Computed values

formula, symmetry, system, functional, remark, result, experiment
tetragonal cadmium mercury zinc telluride (CdHg2ZnTe4), "I-4, No. 82", "biaxial ε∥ = -0.8%, (001) plane", SevenNet-l3i5 (machine-learned potential), -, strain-induced change in total energy 0.495 meV atom⁻¹; mean in-plane stress (negative in compression) -0.285 GPa, -
triclinic yttrium copper selenide (Y3CuSe6), "P-1, No. 2", uniaxial strain ∥ [001]: +1%, r²SCAN, -, atomic volume 25.4 Å³/atom, -
LaAuSbBi, Pmm2, -2% uniaxial strain along [001], r²SCAN, -, distance from Bi to its farthest first-shell neighbor 3.485 Å; strain averaged over the two transverse directions 0.787 %, -
hexagonal intermetallic TaRh3, "P63/mmc, No. 194", -, SG4, -, atomic volume 14.2 Å³/atom, TaRh3 (Pm-3m): volume 14.38 Å³/atom (diffraction)
monoclinic CuH3NBr, "P21, No. 4", -, DD-PBE0, -, calculated Eg^dir 3.596 eV, -
Sc2Pd11AuIn2, I4/mmm, -, PET-OMat-S (machine-learned potential), without LO-TO splitting, highest optical phonon frequency at Γ 214 cm^-1, -
Z-phase NbCrN, -, uniaxial strain ∥ [110]: +0.5%, r²SCAN+rVV10, -, electronic density of states near the Fermi level (within about 0.2 eV) 0.367 states/eV per atom, -
orthorhombic YCrFeCoC, "Pmmm, No. 47", "biaxial ε∥ = -1.5%, (001) plane", r²SCAN, -, net spin moment 0.77 μB per atom, -
orthorhombic BaMn2NP, "Cmcm, No. 63", under 10 GPa, PBEsol, not the ground state, electronic density of states near the Fermi level (within about 0.2 eV) 0.760 states/eV per atom; spin polarization around the Fermi energy -16.49 %; maximum site-projected spin moment 0.916 μ_B, -
orthorhombic Ag2SiTe3, "Imm2, No. 44", uniaxial strain ∥ [100]: +1.5%, PET-MAD-S 1.6 (machine-learned potential), -, atomic volume 30.7 Å³/atom, -
PbVO3, P4/mmm, -, PET-OMAD-S (machine-learned potential), -, atomic volume 11.4 Å³/atom, "PbVO3 (P4mm): volume 13.45 Å³/atom (90 K, diffraction)"
Ca2AlCrF10, P-1, -, AM05, -, maximum site-projected spin moment 2.728 μ_B, -